Within OFR2, a neutral Cu-on-Zn antisite (13-fold site) in Au2CuZn4 (R-3m) (28-atom cell, from the pure elements) (remark: doubtful: it includes the strain energy of another functional's geometry) is found to have an E<sub>form</sub> of 0.32 eV.
The (110) surface plane of tetragonal Ca<sub>2</sub>Mg<sub>3</sub>Y (P4/mmm) (t<sub>film</sub> = 8.1 Å) was studied in DFT-HSE06, where its calculated bandgap energy equals 0.00 eV.
Substitutional lithium on the indium site in corundum-type diindium trioxide (dopant: Li, 25%) was studied in PBEsol+SOC, where its net μ<sub>spin</sub> per cell equals 1.999 μB, its largest atomic spin magnetic moment equals 0.328 μB and its largest magnitude of the atomic orbital moment μ<sub>L</sub> equals 0.003 μB.
orthorhombic dimanganese boride (Fddd) was studied in DFT-PBEsol, where its mean atomic volume equals 8.5 Å³/atom. In experiments on Mn2B (I4/mcm), the volume is 9.29 Å³/atom (diffraction).
Within DFT (LDA), the (11-20) surface plane of rhombohedral Cd<sub>2</sub>Zn<sub>3</sub>S<sub>3</sub>Se<sub>2</sub> (R3m) (t<sub>film</sub> = 8.0 Å) is found to have a CBM depth below vacuum of 4.27 eV.
tetragonal La<sub>2</sub>Y<sub>2</sub>O (P4/mmm) was studied in DFT-HSE06, where its density of electronic states g(E) within roughly 0.4 eV on either side of the Fermi level equals 0.765 states/eV per atom.
The (001) surface of La2WN4 (Fddd) (13.1 Å film) was studied in DFT-PBEsol, where its calculated bandgap energy equals 1.24 eV.
alpha-disodium carbonate was studied in DFT-PBEsol, where its mean atomic volume equals 12.3 Å³/atom. Experimentally, Na2CO3 (C2/m) has a volume of 11.56 Å³/atom (295 K, diffraction).
zinc-blende InP (F-43m) was studied in DD-PBE0, where its calculated widest DOS gap near the Fermi level E<sub>F</sub> equals 1.135 eV and its calculated energy of the lowest unoccupied state relative to the highest occupied state equals 1.135 eV. Measurements on InP (F-43m) find a band gap of 1.34 eV (zinc blende, 300 K).
Within HSE12s, the (100) surface plane of tetragonal MgCu<sub>2</sub>Zn<sub>4</sub> (I4/mmm) (t<sub>film</sub> = 9.5 Å) (remark: doubtful: it includes the strain energy of another functional's geometry) is found to have an E<sub>surf</sub> of 1.06 J/m2.
Within DFT-HSE06, the (110) surface plane of tetragonal Y<sub>2</sub>ZrAs<sub>3</sub> (I4/mmm) (t<sub>film</sub> = 8.4 Å) is found to have a density of electronic states g(E) within roughly 0.2 eV on either side of the Fermi level of 0.233 states/eV per atom.
The (010) surface plane of monoclinic Sr<sub>2</sub>ZnPBi (P2<sub>1</sub>/m) (t<sub>film</sub> = 8.9 Å) was studied in DFT-HSE06, where its average nearest-neighbor distance equals 2.598 Å, its geometric slab thickness excluding atomic radii equals 7.020 Å and its minimum interatomic distance equals 2.176 Å.